DFT results

Q: What does DFT-r2SCAN give for Pb4S3Se (1 0 0) in Pmmn (6.3 Å film)?
A: The calculated E_g is 0.00 eV.

Task: estimate the HISS result for Mo substituting for W (site 1 of 2) in W2Ru3Ir3 in P-6m2 (1 in 6).
Answer: mean density of states in a window of roughly ±0.4 eV centred on E_F 0.289 states/eV per atom

Q: What does r2SCAN+rVV10 give for silver metasilicate (Ag2SiO3) in Pmmn (remark: doubtful: it includes the strain energy of another functional's geometry)?
A: The E_f is -1.51 eV per atom.

In experiments on BaZn2Sb2 (Pnma), a = 10.539, b = 4.502, c = 11.639 Å (single crystal, single-crystal X-ray diffraction, on the paper's own axes).
Task: estimate the DFT-r2SCAN result for BaZn2Sb2 (barium zinc antimonide) in Pnma.
Answer: cell parameter a 10.65 Å, lattice parameter b 4.528 Å and cell length c 11.59 Å

As measured, undoped CaMoO4 (tetragonal scheelite, I41/a) has a band gap of 3.79 eV (powder, UV-vis diffuse reflectance).
Q: What does BLYP give for Pd substituting for Ca in scheelite-type CaMoO4 in I41/a (1 in 4) (remark: doubtful)?
A: The calculated largest energy gap near the Fermi level is 1.555 eV.

Task: estimate the DFT (LDA) result for the (1 0 0) surface of cobalt phosphosulphide (CoPS) in Pca21 (10.7 Å film).
Answer: calculated min. direct gap 0.230 eV

Q: What does r2SCAN-L give for a neutral Se vacancy (site 7 of 8) in Nb2WMoSe8 in P1 (24-atom cell) (remark: doubtful: the cells may differ in a second way, such as a distortion that only some of them made, so their differences needn't come from the stated change)?
A: The mean density of states in a window of roughly ±0.4 eV centred on E_F is 0.377 states/eV per atom.

Task: estimate the DFT-PBEsol result for neutral Vac_In in La-Pt-Ni-In compound La3Pt2NiIn3 in P31m (27-atom cell) (remark: doubtful: the average over energy may be far from the value at the Fermi level itself, and can even change the other way).
Answer: mean density of states in a window of roughly ±0.4 eV centred on E_F 0.686 states/eV per atom

Q: What does DFT-r2SCAN give for Pb_Al (site 2 of 2) in InAl4Te7 (indium aluminum telluride) in Pmn21 (1 in 16)?
A: The substitutional energy is 0.37 eV.

Q: What does DFT-PBEsol give for the Sr-Mg-Pt-In compound SrMg2PtIn in I4mm?
A: The mean density of states in a window of roughly ±0.4 eV centred on E_F is 0.525 states/eV per atom.

Task: estimate the DFT (LDA) result for TaNb3Ni2Si4 (tantalum niobium nickel silicide) in Cm (remark: doubtful: it includes the strain energy of another functional's geometry).
Answer: excess enthalpy over a mechanical mixture of Immm Nb2NiSi2 and Immm Ta2NiSi2 -0.766 meV atom⁻¹

Task: estimate the DFT (LDA) result for the (1 1 0) surface of Ru-Co-Ni-Al compound Ru3CoNiAl5 in P4mm (4.2 Å film).
Answer: calculated E_g 0.00 eV

Q: What does DFT-r2SCAN give for a neutral Sb vacancy (site 3 of 3) in GaAl5As3Sb3 in Pm (24-atom cell) (remark: doubtful)?
A: The total spin moment per cell is 0.334 μ_B and the maximum atom-resolved spin moment is 0.050 μ_B.

Task: estimate the DFT-r2SCAN result for the (100) surface of HfRhNiZn in I-4m2 (4.0 Å film).
Answer: calculated E_g 0.00 eV

Task: estimate the DFT-PBEsol result for P_Sb in Zr4Bi2Sb (zirconium bismuth antimonide) in I-42d (1 in 4).
Answer: substitutional energy -1.02 eV

Q: What does DFT-HSE06 give for an atomically thin sheet of cadmium dichloride (CdCl2)?
A: The electron affinity χ is 3.73 eV.